## CaAu2Al in P63/mmc
r2SCAN results
total magnetic moment per atom: 0.00 μB per atom

## cesium hexabromotantalate(V) in #148
PBE results
total magnetic moment per atom: 0.00 μB per atom

## double perovskite Sr2NiIrO6 in #14
r2SCAN+U results
crystallographic density Dx: 7.12 g cm⁻³

## Ac2MnPdO6 in P21/c
r2SCAN+U results
crystallographic density Dx: 8.99 g cm⁻³

## RuMoF6 in #148
r2SCAN+rVV10 results
total magnetic moment per atom: 0.25 μB per atom

## Tl2SnO2F2 in I4/mmm
r2SCAN results
calculated bandgap: 2.71 eV

## KRu2Ge2 in #139
r2SCAN results
V/N: 20.2 Å3/atom

## Mo5SiB2 in I4/mcm
r2SCAN results
calculated bandgap: 0.00 eV
experimental value: band gap 0 eV (a metal, no gap)

## CeMo4O13 in #35
r2SCAN results
remark: the magnetic order is undecided
total magnetic moment per atom: 0.00 μB per atom

## Lu2ScCoC4 in #71
r2SCAN results
K0: 179 GPa

## TaOs3 in Pm-3m
PBE results
calculated bandgap: 0.00 eV

## ThNi2Be2 in I4/mmm
r2SCAN results
total magnetic moment per atom: 0.00 μB per atom

## Cs9Ni8O17 in #1
r2SCAN+U results
remark: the magnetic order is undecided
total magnetic moment per atom: 0.21 μB per atom

## CaEu4N3 in R3m
r2SCAN+U results
divalent-to-trivalent valence transition energy: 0.05 eV per ion
divalent-to-trivalent volume collapse: 13.4 %

## VFeP in #62
r2SCAN results
E_form: -0.71 eV per atom

## BaY2PdO5 in #127
HSE06 results
calculated bandgap: 3.94 eV

## Lu2GeO5 in #15, start: r²SCAN
G0W0 from r2SCAN results
Eg,dir − Eg (G0W0 on r2SCAN): 0.00 eV

## Gd5Ge3C in #193
r2SCAN results
maximum local magnetic moment: 7.21 Bohr magnetons
μ_0M_s: 0.00 T
magnitude of the spin polarization at the Fermi level: 0.0 %
energy gain of the FM state over the most stable alternative spin configuration: -5 meV per magnetic atom

## Heusler LiAg2Sn
PBE results
crystallographic density Dx: 7.59 g cm⁻³
energy above the lowest-energy combination of other phases: -32 meV atom⁻¹
cohesive energy Ec: 2.69 eV per atom
density of states at the Fermi level: 0.24 per eV per atom

## Co3F8 in #65
PBE0 results
PBE0 band gap: 2.74 eV

## Na3NpO4 in #69
PBE results
E_form: -2.26 eV per atom

## MgTi(BO3)2 in R-3
HSE06 results
calculated bandgap: 4.69 eV

## GaCrV2O6 in #146
r2SCAN+U results
total magnetic moment per atom: 0.00 μB per atom

## Na2BeB2O5 in #15
r2SCAN+rVV10 results
shear modulus: 35 GPa
E: 91 GPa

## Cs2Li3InS4 in #122
r2SCAN results
V/N: 25.1 Å3/atom

## CaCrN2 in #129
PBE results
V/N: 12.4 Å3/atom

## ordered FrI0.25Br0.75 in #229
r2SCAN+rVV10 results
E_form: -1.92 eV per atom

## Cs3ScBr4Cl2 in #15
PBE results
E_form: -1.93 eV per atom

## MgP2H4 in #115
G0W0 with the Bethe-Salpeter equation (from r2SCAN) results
remark: estimated for the indirect exciton, with the direct one at 4.35 eV
calculated Eg^opt (G0W0+BSE): 4.16 eV

## MnTiI2Cl2 in #164
HSE06 results
maximum local magnetic moment: 4.56 Bohr magnetons
μ_0M_s: 0.00 T

## RbSrCl3 in #62
the Bethe-Salpeter equation (on r2SCAN's bands) results
lowest singlet exciton binding energy from the Bethe–Salpeter equation: 0.990 eV
energy offset ΔE of the lowest optically bright exciton from the lowest singlet state: 19 meV
energy of the first non-dark singlet exciton relative to the lowest singlet: 19 meV

## LiMgMn6O8 in #225, double counting: following, kelvin: 600
PBEsol+DMFT at 600 K results
DMFT magnetic-ion character of the band-edge states (lesser of the two edge values, 0 if there is no gap or a broad band defines it): 0.0 %
DMFT average long-lived local moment per Mn atom: 4.7 Bohr magnetons